First-principles data

tetragonal ordered W₀.₅Mo₀.₅O₃ (P4cc) / rSCAN (remark: doubtful: it includes the strain energy of another functional's geometry) / ΔHf: -2.2 eV per atom
orthorhombic ScInGaN₃ (Imm2), +2.4% biaxial strain in the (001) plane, other dimensions held / GGA-PBEsol (remark: doubtful) / static k value: 13
rhombohedral YScIn₂N₄ (R-3m), -3% uniaxial strain along [11-20] / GGA-PBEsol (remark: without LO-TO splitting) / ω_max(Γ): 595 cm⁻¹
cubic NdRh₃C (Pm-3m) / SevenNet-l3i5 (machine-learned potential) / ΔHf: -0.4 eV per atom
InGaSe2, sheet, +4% biaxial strain in its plane / DFT-LDA (remark: doubtful) / E_vac − E_CBM: 5.0 eV
trigonal B₂NAs (P3m1) / rev-vdW-DF2 (remark: doubtful) / density of states within about 0.4 eV of the Fermi energy: 0.198 states/eV per atom
HgZnTe2 (P-4m2), -3% biaxial strain in the (110) plane / GGA-PBE / E_strained − E_unstrained: 8.801 meV/atom / mean in-plane stress σ∥ (positive = tensile): -1.478 GPa
orthorhombic Al₃B₃N₄P₂ (Amm2) / PBE+D3(BJ) (remark: doubtful) / ΔHf: -0.5 eV per atom
body-centered cubic Mo, +2.4% biaxial strain in the (001) plane, other dimensions held / GGA-PBE / average nearest-neighbour interatomic distance: 2.779 Å / minimum first-shell distance around Mo: 2.779 Å / distance from Mo to its farthest first-shell neighbor: 2.779 Å
tetragonal SrTi₂SnO₆ (P4/mmm), at 1.5 GPa / GGA-PBEsol / theoretical lowest direct bandgap: 1.599 eV
InBeP (P4/nmm) / GGA-PBE / lowest optical phonon frequency at Γ (imaginary shown as negative): 32.69 cm⁻¹
rhombohedral HfSi₆C₄Ge₃ (R3m) / PET-OMAD-S (machine-learned potential) / V/N: 14 A^3/atom
HfWO4 (Pc), +4.5% shear strain between [001] and [010] / PET-OMAD-S (machine-learned potential) / E_strained − E_unstrained: 5.331 meV/atom / tangential stress: 4.256 GPa
trigonal ordered CdS₀.₂₅Se₀.₂₅Te₀.₅ (P3m1) / WC / V/N: 30 A^3/atom
CdScAlTe4 (I-4) / SevenNet-l3i5 (machine-learned potential) (remark: without LO-TO splitting) / ω_max(Γ): 299 cm⁻¹
orthorhombic LaTaO₄ / DFT-LDA / V/N: 13 A^3/atom; vs measured: volume = 13.70 Å³/atom (diffraction)